Simulation summary

Q: What does DFT (LDA) give for KMnO2 (I-42d)?
A: The net moment is 0.00 μB per atom.

Task: estimate the DFT (LDA) result for rhenium hexachloride (R-3) (uniaxial strain ε = -3% along [0001]).
Answer: net moment 0.00 μB per atom

Task: estimate the DFT (LDA) result for NiCoFe (P2/m).
Answer: net moment 1.60 μB per atom
Measurements on Fe0.3333Co0.3333Ni0.3333 (alloy, Fm-3m) find a saturation moment per atom of 1.7 μB (5 K, SQUID magnetometry).

Q: What does DFT-PBEsol give for VTiNb2O8 (Pmmm) (ε_biax = +3% in the (001) plane)?
A: The net moment is 0.17 μB per atom.

Q: What does DFT (LDA) give for NiFeB (Ima2)?
A: The net moment is 0.60 μB per atom.

Task: estimate the DFT (LDA) result for Ru4Mn2MoZr (R-3m) (ε_biax = -1.5% in the (0001) plane).
Answer: net moment 0.97 μB per atom

Q: What does WC give for AlB2-type holmium diboride (ε_biax = -2% in the (0001) plane)?
A: The net moment is 1.28 μB per atom.
When unstrained HoB2 (P6/mmm) is measured, the saturation moment per atom is 3.003 μB (single crystal, 2 K, SQUID magnetization at 5 T along the easy axis).

Q: What does DFT-PBE give for VTiO3 (R3c) (remark: not the ground state)?
A: The net moment is 0.33 μB per atom.

Q: What does DFT-PBEsol give for Ni3Co3FeMn (P4mm)?
A: The net moment is 1.49 μB per atom.

Q: What does DFT-r2SCAN give for NiKCsF4 (P4/mmm)?
A: The net moment is 0.00 μB per atom.

Task: estimate the r²SCAN+rVV10 result for CoLi2Se2 (P-4m2) (remark: not the ground state).
Answer: net moment 0.60 μB per atom

Q: What does DFT-PBE give for cubic perovskite SrFeO3 (Pm-3m) (spins alternating (110) planes)?
A: The net moment is 0.00 μB per atom.
When SrFeO3 (Pm-3m) is measured, the saturation moment per atom is 0.7 μB (in a saturating field, 4 K, pulsed-field magnetization along [111]).